Calculated properties

[DFT (PBE)] L12 Fe3Ga (space group Pm-3m): electronic DOS in a window of about ±0.2 eV centered on the Fermi energy = 0.496 states/eV per atom, mean Fermi velocity ⟨vF⟩ = 2.709 10⁵ m/s, spin polarisation in the vicinity of the Fermi level = -14.45 %, largest on-site spin moment = 2.355 μB; vs experiment: Fe3Ga (Fm-3m): ordered moment 2.5 μB (for Fe)
[DFT (PBEsol)] BaSrTiZrO6 (space group F-43m), (001) plane strained biaxially by -0.8%: average volume per atom = 13 Å³/atom